Computed values

Within r2SCAN, SrTlF5 [C2/c] is found to have a volume of 19.0 Å³ per atom.
Within r2SCAN, Pd5VAs [P4/mmm] is found to have a volume of 15.5 Å³ per atom.
Experiment gives Sr2MgMoO6 (P-1) a volume of 12.27 Å³/atom (diffraction). double perovskite strontium magnesium molybdenum oxide [P21/c] was studied in r2SCAN, where its volume equals 12.3 Å³ per atom.
Within r2SCAN+rVV10, C14H11CsO4 [C2/c] is found to have a volume of 11.0 Å³ per atom.